Computed values

Calculations on S on Cd's site in CdZn2S3 (space group Cc) with DD-RSH-CAM yield a transition level above valence band (-1/-2) of 2.56 eV and a transition level below conduction band (-1/-2) of 0.91 eV.
With r²SCAN, we obtain for a monoclinic Al2Ca3As4(110) slab (space group C2/c) (Ca termination above As) an outer atoms move out from slab middle (Ca) of -0.20 Å.
Calculations on Te_i in monoclinic LaSb3Te6 (space group P21/m) (in the growth that favours it most) with r2SCAN+rVV10 with HSE06 band edges yield a formation energy with Fermi level at valence band top (charge +2) of 0.96 eV, a formation energy with Fermi level at valence band top (charge +1) of 1.25 eV, a formation energy with Fermi level at valence band top (charge 0) of 1.21 eV, a formation energy with Fermi level at valence band top (charge -1) of 2.40 eV and a formation energy with Fermi level at valence band top (charge -2) of 2.92 eV.
Calculations on an orthorhombic GaCo5Y5(011) slab (space group Cmcm) (Co termination above Y, Y, YCo2, Y and YCo2) with r²SCAN yield an outer atoms move out from slab middle (Co) of -0.36 Å.
Calculations on a tetragonal Ni8La16O33(001) slab (space group I-4) (4 O termination above 4 La, O and Ni4O4) with r²SCAN yield a work function of 3.20 eV.
With HSE, we obtain for an orthorhombic RuSi2(001) slab (space group Cmce) (2 Si termination above 2 Ru, from the bulk band edges) an electron affinity of 3.53 eV.
Calculations on N on S's site in stannite Cu2ZnGeS4 (space group I-42m) with r2SCAN with HSE06 band edges yield a transition level above valence band (0/-1) of 0.76 eV and a transition level below conduction band (0/-1) of 0.88 eV.
With r2SCAN with HSE06 band edges, we obtain for V_Al in rhombohedral Al2C3N6 (space group R-3c) (in equilibrium with the phases into which the crystal would decompose) a formation energy with Fermi level at valence band top (charge +1) of 5.86 eV, a formation energy with Fermi level at valence band top (charge -2) of 8.70 eV and a formation energy with Fermi level at valence band top (charge -3) of 11.26 eV.
Calculations on N_S in stannite HgCu2GeS4 (in the growth that favours it most) with r2SCAN with HSE06 band edges yield a formation energy with Fermi level at valence band top (charge 0) of 3.38 eV and a formation energy with Fermi level at valence band top (charge -1) of 3.44 eV.
With r2SCAN with HSE06 band edges, we obtain for Li_Mg in tetragonal HgMgSi2P4 (space group I-4) a unpaired electrons (charge 0) of 1 and a unpaired electrons (charge -1) of 0.00.
Calculations on 1T-titanium disulphide with r2SCAN+rVV10 yield a formation energy of -1.51 eV/atom. As measured, it has a formation enthalpy of -407 kJ/mol (powder, thermochemical tables of Kubaschewski et al.).
Calculations on the B_La–La_B double antisite in cubic LaB6 (lanthanum hexaboride) (space group Pm-3m) (charge: 0) with r²SCAN (remark: ends as another defect, in which an exchanged atom lies far from the site that it was given) yield an energy to exchange two nearby atoms of 13.92 eV.
With r²SCAN, we obtain for a tetragonal ThPS(100) slab (space group P4/nmm) (half a plane of ThPS termination above ThPS) a surface energy of 1.02 J/m2.
Calculations on a tetragonal Hg2CuBS4(100) slab (space group I-4) (S termination above S, from the bulk band edges) with HSE yield an ionization energy of 5.41 eV.
Calculations on Li_Cd in tetragonal Cd3HgTe4 (space group I-42m) (site 2b at 0 0 0.5, in the growth that favours it most) with r2SCAN+rVV10 with HSE06 band edges yield a formation energy with Fermi level at valence band top (charge +1) of 0.92 eV, a formation energy with Fermi level at valence band top (charge 0) of 0.78 eV and a formation energy with Fermi level at valence band top (charge -1) of 0.82 eV.
Calculations on Al on Ga's site next to a vacancy of Ga in β-Ga2O3 (space group C2/m) with HSE (remark: Al_Ga–v_Ga(+1) can rearrange into a lower defect; Al_Ga–v_Ga can rearrange into a lower defect) yield a transition level above valence band (+1/0) of 0.90 eV and a transition level below conduction band (+1/0) of 3.28 eV.